DFT results

At the DFT-PBEsol level, W5GeSi2 (space group Ima2, #46) ((100)-plane biaxial strain: +1.2%) shows a strain energy per atom of 6.626 meV atom⁻¹ and a mean in-plane stress (negative in compression) of 6.270 GPa.

According to DFT-PBEsol, CrNbN2 (space group P4/mmm, #123) (+0.8% [001] uniaxial strain) has a unit-cell parameter a of 3.023 Å, a unit cell dimension c of 4.253 Å, a density of 7.386 g/cm^3, an average distance from each atom to its closest neighbor of 2.126 Å, a shortest N–neighbor distance in the first coordination shell of 2.126 Å and a maximum distance from N to its first-shell neighbors of 2.138 Å.

According to Stillinger-Weber (force field), Cd2STe (space group P3m1, #156) ((0001)-plane biaxial strain: +1.5%) has an atomic volume of 30 Å3/atom.

At the optB86b-vdW level, SiGe (space group Pm, #6) (remark: doubtful: the gap is so narrow that the bands may be inverted) shows an average electron effective mass of 0.39 m0.

At the DFT-PBE level, PbBi2ZrO6 (space group I-42m, #121) shows a calculated minimum direct energy gap of 0.391 eV.

According to MACE-MPA-0 (machine-learned potential), Zr2MoN3 (space group I4/mmm) has a GH of 101.6 GPa, a VRH-averaged elastic modulus E of 270.8 GPa, a c11 of 422.8 GPa, a c12 of 239.7 GPa, a c13 of 165.4 GPa and a c33 of 440.9 GPa.

According to DFT-PBE, Mo4AlSe8 (space group F-43m, #216) (F-43m before relaxation) has an atomic volume of 21 Å3/atom.

At the GFN1-xTB (tight binding) level, SnSiGe2 (space group Pmm2) (-3% biaxial strain in the (010) plane) shows a strain energy per atom of 12.80 meV atom⁻¹ and a mean in-plane stress (negative in compression) of -2.329 GPa.

According to DFT-PBEsol, stannite-type Cu2FeGeS4 has a magnetization M of 0.5 μB per atom.

According to PET-OMat-S (machine-learned potential), beta-MoGe2 (space group I4/mmm) (+3.6% shear strain between [100] and [001]) has a strain energy per atom of 7.778 meV atom⁻¹ and a shear stress component of 4.478 GPa.

According to DFT-PBE, BaPbHf2O6 (space group P4/mmm, #123) (remark: doubtful) has a hole eff. mass (directional harmonic avg.) of 1.568 m0.

At the DFT (r2SCAN) level, cubic distrontium silicide (space group Fm-3m, #225) shows a K0 of 31 GPa.

According to SevenNet-0 (machine-learned potential), Pb2TiSnO6 (space group Pmm2, #25) has a ΔHf of -1.9 eV/atom.

At the B3LYP level, rock-salt CaS (space group Fm-3m) (-1% uniaxial strain along [001]) shows a calculated Eg of 3.9 eV. Measurements on unstrained CaS (Fm-3m) find a band gap of 4.4 eV.

At the optB88-vdW level, rock-salt tantalum monocarbide shows an atomic volume of 11 Å3/atom. In experiments on it, the volume is 11.04 Å³/atom (diffraction).

At the DFT-PBEsol level, Sn7Ge2Si7 (space group P3m1) shows an atomic volume of 26 Å3/atom.

According to PET-OMat-S (machine-learned potential), AlGa2N3 (space group Imm2, #44) (remark: without LO-TO splitting) has a highest Γ-point phonon frequency of 687 cm⁻¹.

According to DFT-PBE, HfTi3Si4 (space group P2_1/m, #11) ((001)-plane biaxial strain: -1.5%) has a maximum distance from Si to its first-shell neighbors of 2.847 Å and a strain perpendicular to the (001) plane of 0.820 %.

According to DFT-PBE, AuGa (space group Pnma, #62) has an average DOS within approximately ±0.2 eV of the Fermi level of 0.273 states/eV per atom.

At the DFT (r2SCAN) level, WMo3N4 (space group Fdd2, #43) shows an atomic volume of 10 Å3/atom.

According to PBE+D3(BJ), VSn3S7Se (space group P3m1, #156) has a magnetization M of 0.1 μB per atom.

According to DFT (LDA), bcc elemental iron (space group Im-3m, #229) has an atomic volume of 10 Å3/atom. When it is measured, the volume is 11.70 Å³/atom (8 K, diffraction).

According to PET-OMAD-S (machine-learned potential), zinc-blende GaSb (space group F-43m) has an empirically estimated Vickers hardness of 3.932 GPa, a polycrystalline longitudinal sound velocity of 3.851 km/s, an aggregate shear-wave velocity VS of 2.161 km/s and a Debye temperature ΘD from the average sound velocity of 234.4 K. When it is measured, the Knoop hardness is 4.48 GPa (sphalerite, varies by 0.27 GPa with indenter orientation), the longitudinal speed of sound is 4.3 km/s, the transverse speed of sound is 2.52 km/s and the Debye temperature is 265.5 K (sphalerite, from elastic constants, from elastic moduli, at 0 K).

According to PBE+U, K3Mn2FeF9 (space group P6_3/mmc, #194) has an atomic volume of 16 Å3/atom.